We ran DFT-r2SCAN on Os (P63/mmc) and found that its energy of formation is 0.00 eV/atom. When SbS2 (P21) is calculated with r²SCAN's bands fitted to HSE06's (with spin-orbit coupling), the band gap of the bands used, in HSE06 with spin-orbit coupling is 1.67 eV. When Hf3Ge2 (P4/mbm) is calculated with DFT-r2SCAN, the density is 12.06 g/cm³, the cohesive energy is 6.13 eV/atom and the states at Fermi level is 0.606 per eV per atom. When the (111) surface of K3AlF6 (Fm-3m) is calculated with r²SCAN+rVV10, the surface energy is 0.46 J/m2. We ran r²SCANh on CuInSeS (I212121) and found that its calculated least direct gap is 0.90 eV, its density is 5.27 g/cm³ and its energy above competing phases is 5 meV/atom. In experiments on CuInSeS (I-42d), the band gap is 1.25 eV (powder, diffuse reflectance). When BaLaGaO4 (P212121) is calculated with DFT-HSE06, the energy of formation is -2.82 eV/atom. When GdO(NO3) (P-421m) (wavelength: 193) is calculated with HSE06 with independent particles, the absorption coefficient at 193 nm on HSE06's bands is 18.70 per μm, the electronic permittivity by independent particles on HSE06's bands is 2.88 and the Abbe number on HSE06's bands is 41.4. When Hg2Cd2ZnSe5 (C2) is calculated with r²SCAN+rVV10, the energy of formation is -0.54 eV/atom. We ran DFT-r2SCAN on the (110) wurtzite-stannite Cu2ZnGeS4 surface and found that its surface energy is 0.34 J/m2. When Pt3Cd2In2 (R-3m) is calculated with DFT-r2SCAN, the volume is 19.0 Å³/atom. When CdAlON (Pmc21) is calculated with Boltzmann equation in r²SCAN (remark: without scattering by electrons), the ratio of the best direction's lattice thermal conductivity to the worst's at 300 K by the Boltzmann equation in r2SCAN is 2.44, the lattice thermal conductivity in its worst direction at 300 K by the Boltzmann equation in r2SCAN is 11.94 W/(m K) and the mean lattice thermal conductivity at 300 K by the Boltzmann equation in r2SCAN is 19.34 W/(m K). When B2 NiSi is calculated with phonons alone in r²SCAN, at 300 K, the mean free path of electrons at 300 K in r2SCAN, with any correction for spin-orbit coupling is 6.6 nm and the phonon-limited resistivity at 300 K in r2SCAN, with any correction for spin-orbit coupling is 19.46 μΩ cm. We ran Meep, on r²SCAN with the gap of HSE06 on BaErAgS3 (C2/m) and found that its wire-grid extinction ratio at 193 nm is 35.6 dB and its wire-grid transmittance at 193 nm is 24 %. When the (120) Ag3SbS4 surface (Pmn21) is calculated with r²SCAN+rVV10 (remark: perhaps lowered by a distortion), the surface energy is 0.30 J/m2. When TlNbO4 (C2/c) is calculated with DFT-r2SCAN, the density is 8.04 g/cm³, the energy above competing phases is 50 meV/atom and the cohesive energy is 5.30 eV/atom. When the (110) Zr2RhCu surface (Fm-3m) is calculated with r²SCAN+rVV10, the work function is 3.86 eV. We ran DFT-HSE06 on Sm3AuO6 (P-1) and found that its electronic permittivity is 4.37, its lowest optical vibration at Γ is 71 cm⁻¹ and its highest vibration at Γ, with the longitudinal shift is 685 cm⁻¹. We ran DFT-HSE06 on Mg2TaN3 (Cmc21) and found that its energy of formation is -1.12 eV/atom. When YCI (C2/m) is calculated with optB86b-vdW, the calculated band gap is 0.00 eV. As measured, YCI (C2/m) has a band gap of 0 eV (a metal, no gap). We ran Boltzmann equation in r²SCAN+U on cryolite-type Na3CrF6 and found that its mean width of the phonons, as a share of their frequency, at 300 K by the Boltzmann equation in r2SCAN+U is 9.75 %. When AgRhS2 (R3m) is calculated with r²SCAN+rVV10, the bulk modulus is 105 GPa. We ran DFT-r2SCAN on the (310) Th4B2C5 surface (C2/m) and found that its surface energy is 1.21 J/m2. When AgGaO2 (Pna21) is calculated with HSE06 with spin-orbit coupling, the density-of-states mass of the n side's electrons is 0.31 mₑ and the calculated excess of its least direct gap over that gap is 0.10 eV. We ran DFT-r2SCAN on Fe3Al (I4/mmm) and found that its shear modulus is 50 GPa and its Young's modulus is 135 GPa. Measurements on Fe3Al (D03, Fm-3m) find a Young's modulus of 141 GPa (298 K). We ran r²SCAN+rVV10 on BaPd2Sn (Pmmn) and found that its bulk modulus is 56 GPa. When the (331) surface of Y2Pt2O7 (Fd-3m) is calculated with DFT-r2SCAN (remark: may be polar), the surface energy is 1.89 J/m2. We ran r²SCAN+rVV10 on Pt7Au2 (P-3m1) (spin-restricted) and found that its density is 20.88 g/cm³, its cohesive energy is 5.59 eV/atom and its states at Fermi level is 1.413 per eV per atom. When the (001) arsenopyrite-type FeAsTe surface (spin-restricted) is calculated with r²SCAN+rVV10, the surface energy is 1.29 J/m2. We ran DFT-HSE06 on CaZn3Te4 (I-42m) and found that its net moment is 0.00 μB/atom. We ran B3LYP on GaAlP2 (P-4m2) and found that its volume is 21.1 Å³/atom. We ran DFT-r2SCAN on Hf4NiIr (I422) and found that its energy of formation is -0.53 eV/atom. We ran DFT-r2SCAN on Zr4Ag2O (Fd-3m) and found that its largest atomic moment is 0.19 μB, its magnetisation is 0.15 T, its size of the spin polarisation at Fermi level is 31 % and its lead of parallel spins over the best other order is 5 meV per magnetic atom.